(010) TiZr2HfN2 surface [No. 38], 3.8 Å thick film | DFT-PBEsol | work function: 3.6 eV
(001) Al2CuMg surface [No. 63], 10.6 Å thick film | rev-vdW-DF2 | work function: 4.3 eV
(001) Cu3Ni2 surface [No. 12], 8.0 Å thick film | DFT-PBEsol | work function: 4.6 eV
(10-10) Hf3As2S3 surface [No. 189], 12.4 Å thick film | DFT-PBE | work function: 4.4 eV
3R-TaS2, 2D sheet, number of layers: 3 | optB88-vdW | work function: 6.2 eV [expt.: TaS2 (P63/mmc): work function 5.6 eV]
ScSe, (110) surface slab, slab thickness of about 12 Å | DFT (LDA) | work function: 3.5 eV
TaNbRu2 [P4/mmm], (110) surface, 6.4 Å film | DFT-r2SCAN | work function: 4.6 eV
(110) GaAlAs2 surface [No. 123], 8.0 Å thick film | DFT-PBE | work function: 4.9 eV